Task: estimate the RPBE result for Na₂PO₈Cl [P3, trigonal] (-3% [0001] uniaxial strain) (remark: doubtful: it relaxed to a cell whose proportions differ from the given one's by over 8%).
Answer: calculated band-gap energy 0.00 eV

Q: What does PBE give for wurtzite magnesium telluride (-0.5% (0001) biaxial strain)?
A: The directionally averaged hole effective mass (harmonic mean) is 0.456 m_0, the strain energy is 0.339 meV per atom and the mean in-plane stress (negative in compression) is -0.301 GPa.

Q: What does vdW-DF-C09 give for Sr₂TiSnO₆ [P4/mmm, tetragonal] (at p = 2 GPa)?
A: The average electron effective mass is 0.64 m_0.

Q: What does LDA give for H2CdSiO4 [Pm]?
A: The E_f is -1.89 eV/atom.

Q: What does PBE give for NbW₃S₇Se [P3m1, trigonal] (+1% [11̄00] uniaxial strain)?
A: The DOS within ~0.4 eV of EF is 0.190 states/eV per atom.

Task: estimate the WC result for Ba₂PCl [R3̄m, rhombohedral] (-0.8% [112̄0] uniaxial strain).
Answer: calculated band-gap energy 1.00 eV

Q: What does GFN1-xTB (tight binding) give for SiGe [P3m1, trigonal] (-1% (101̄0) biaxial strain)?
A: The lowest Γ-point phonon frequency excluding acoustic modes (imaginary reported as negative) is 53.41 1/cm.

Q: What does GFN1-xTB (tight binding) give for gamma-CuI [F-43m] (at 8 GPa)?
A: The atomic volume is 26.5 A^3/atom.
Measurements on CuI (F-43m) at ambient pressure find a volume of 29.08 Å³/atom (diffraction).

Q: What does r2SCAN+rVV10 give for Cd5MgS5Se [P3m1] (at 0.5 GPa)?
A: The atomic volume is 25.0 A^3/atom.

Task: estimate the LAK result for CuZn4O5 [I-4m2] (remark: doubtful: it includes the strain energy of another functional's geometry).
Answer: E_f -1.56 eV/atom

Q: What does MACE-MPA-0 (machine-learned potential) give for tetragonal barium titanate (-1% [100] uniaxial strain)?
A: The strain energy is 0.762 meV per atom and the uniaxial tensile stress (negative in compression) is -1.802 GPa.

Task: estimate the MACE-MPA-0 (machine-learned potential) result for CuGa₂SiN₄ [P6̄m2, hexagonal].
Answer: K0 169 GPa